DFT results

With PET-MAD-S 1.6 (machine-learned potential), we obtain for rhombohedral GaSc3YN5 (R3m) (remark: without LO-TO splitting) a top optical phonon of 671 cm⁻¹.
Calculations on GaAlSb2 (R3m) with LDA (remark: without LO-TO splitting) yield a top optical phonon of 325 cm⁻¹.
Calculations on cubic RuSi2 (Fm-3m) with revPBE (remark: without LO-TO splitting) yield a top optical phonon of 244 cm⁻¹.
Calculations on trigonal Zn2SSe (P3m1) (+2% (0001) biaxial strain) with PBEsol (remark: without LO-TO splitting) yield a top optical phonon of 296 cm⁻¹.
Calculations on TiN (titanium nitride) with LDA (remark: without LO-TO splitting) yield a top optical phonon of 553 cm⁻¹.
Calculations on trigonal Sc2YN3 (P-3m1) with PET-MAD-S 1.6 (machine-learned potential) (remark: without LO-TO splitting) yield a top optical phonon of 636 cm⁻¹.
With PBE, we obtain for MgO (magnesium oxide) ((001)-plane biaxial strain: +3%, cell clamped out of plane) (remark: without LO-TO splitting) a top optical phonon of 374 cm⁻¹. Measurements on unstrained MgO (rocksalt, Fm-3m) find a highest zone-centre phonon of 401 cm⁻¹ (powder, IR absorption).
With LDA, we obtain for BAs (P63/mmc) (remark: without LO-TO splitting) a top optical phonon of 843 cm⁻¹. As measured, BAs (zinc blende, F-43m) has a highest zone-centre phonon of 698 cm⁻¹ (single crystal, 294 K, Raman spectroscopy).
Calculations on rhombohedral Al2CS (R3m) (uniaxially strained by +0.5% along [1-100]) with PET-OMAD-S (machine-learned potential) (remark: without LO-TO splitting) yield a top optical phonon of 726 cm⁻¹.
With PBEsol, we obtain for anatase TiO2 (I41/amd) (remark: without LO-TO splitting) a top optical phonon of 621 cm⁻¹. Measurements on it find a highest zone-centre phonon of 639 cm⁻¹ (anatase, powder, Raman).
With r2SCAN, we obtain for Heusler AlFe2V (uniaxially strained by -1.5% along [001]) (remark: without LO-TO splitting) a top optical phonon of 406 cm⁻¹.
With LDA, we obtain for orthorhombic HfGeO4 (hafnium germanate) (Cmmm) (+2% (001) biaxial strain) (remark: without LO-TO splitting) a top optical phonon of 782 cm⁻¹.
Calculations on cubic Ir4InAgO8 (F-43m) with SevenNet-0 (machine-learned potential) (remark: without LO-TO splitting) yield a top optical phonon of 523 cm⁻¹.
Calculations on 2H-CuScO2 (-0.8% (0001) biaxial strain) with PBE (remark: without LO-TO splitting) yield a top optical phonon of 713 cm⁻¹.
Calculations on tetragonal Ge2Si (I-4m2) ((001)-plane biaxial strain: +2%, cell clamped out of plane) with Tersoff (force field) (remark: without LO-TO splitting) yield a top optical phonon of 423 cm⁻¹.
With r2SCAN, we obtain for monoclinic SnBaS2 (P21/c) (uniaxially strained by +2% along [010]) (remark: without LO-TO splitting) a top optical phonon of 288 cm⁻¹.
Calculations on rutile tin dioxide (P42/mnm) with PBE (remark: without LO-TO splitting) yield a top optical phonon of 696 cm⁻¹. Measurements on it find a highest zone-centre phonon of 779.5 cm⁻¹ (rutile, powder, 80 K, Raman spectroscopy).
Calculations on 1T-platinum diselenide (using the PtS2 cell parameters) with r2SCAN+D3(BJ) (remark: without LO-TO splitting) yield a top optical phonon of 239 cm⁻¹.
Calculations on rhombohedral CuBa2B6O12 (R-3) with PET-OMat-S (machine-learned potential) (remark: without LO-TO splitting) yield a top optical phonon of 1478 cm⁻¹.
Calculations on trigonal SiGe (P-3m1) (uniaxially strained by -3% along [0001]) with PBEsol (remark: without LO-TO splitting) yield a top optical phonon of 495 cm⁻¹. Experiment gives Si0.5Ge0.5 (diamond-type random alloy, Fd-3m) a highest zone-centre phonon of 490 cm⁻¹ (film, 300 K, Raman scattering).
With r2SCAN, we obtain for trigonal GaInP2 (P3m1) (remark: without LO-TO splitting) a top optical phonon of 372 cm⁻¹. In the lab, GaInP2 (alloy, F-43m) shows a highest zone-centre phonon of 372 cm⁻¹ (infrared transmission).
With MACE-MPA-0 (machine-learned potential), we obtain for hexagonal ReO3 (rhenium trioxide) (P6322) (-1.5% (0001) biaxial strain) (remark: without LO-TO splitting) a top optical phonon of 822 cm⁻¹.
Calculations on InScAl2O6 (P21/c) with PBE (remark: without LO-TO splitting) yield a top optical phonon of 769 cm⁻¹.
With SevenNet-0 (machine-learned potential), we obtain for rhombohedral ZnBeS2 (R-3m) (remark: without LO-TO splitting) a top optical phonon of 450 cm⁻¹.